## Sb$_2$POF [P4/nmm, No. 129]
SevenNet-0 (machine-learned potential) results
volume: 17.8 A^3/atom

## ordered HgS$_{0.25}$Se$_{0.5}$Te$_{0.25}$ [P3m1, No. 156]
SevenNet-0 (machine-learned potential) results
volume: 31.4 A^3/atom

## ordered Ba$_{0.5}$Sr$_{0.5}$TiO$_3$ [Cm, No. 8], (001) in-plane biaxial strain of -1%
rigid-ion Morse (force field) results
remark: doubtful
volume: 12.3 A^3/atom

## AlGa$_2$SbAs$_2$ [Cm, No. 8], (001) in-plane biaxial strain of +2%
r²SCAN results
volume: 25.4 A^3/atom

## YScTa2O8 [P2]
SevenNet-0 (machine-learned potential) results
volume: 12.6 A^3/atom

## Co$_2$PCl [R3m, No. 160], under 1 GPa
rev-vdW-DF2 results
volume: 16.1 A^3/atom

## ordered Ga$_{0.5}$Al$_{0.5}$BN$_2$ [P3m1, No. 156], (0001) in-plane biaxial strain of +1.5%
GGA-PBEsol results
volume: 8.6 A^3/atom

## rutile-type SiO$_2$, under 4 GPa
BKS (force field) results
volume: 7.6 A^3/atom
experimental value: SiO2 (P42/mnm) at ambient pressure: volume = 7.75 Å³/atom (diffraction)

## CdPSe$_3$ [R$\bar{3}$, No. 148], (0001) in-plane biaxial strain of +1%
rev-vdW-DF2 results
volume: 25.3 A^3/atom

## NiCuSnBi [P3m1]
PET-OMat-S (machine-learned potential) results
volume: 19.5 A^3/atom

## barium hafnium nitride (BaHfN$_2$) [R3m, No. 160], (0001) in-plane biaxial strain of +2.4%
PET-MAD-S 1.6+D3(BJ) (machine-learned potential) results
volume: 20.1 A^3/atom

## intermetallic AlPtCu$_2$ [P2/m, No. 10]
GGA-PBE results
volume: 13.6 A^3/atom

## intermetallic AuBi$_3$ [P4/mmm, No. 123], under 3 GPa
SevenNet-0 (machine-learned potential) results
volume: 30.5 A^3/atom

## TaVN2 [P4/mmm]
PET-OMat-S (machine-learned potential) results
volume: 10.0 A^3/atom

## molybdenum boride (MoB$_2$) [P6$_3$/mmc, No. 194], (11$\bar{2}$0) in-plane biaxial strain of +1.5%
GGA-PBEsol results
volume: 9.6 A^3/atom
experimental value: unstrained MoB2 (P6/mmm): volume = 8.14 Å³/atom (diffraction)

## C15 ZrFe2 [Fd-3m]
GGA-PBE results
volume: 14.4 A^3/atom
experimental value: volume = 14.83 Å³/atom (diffraction)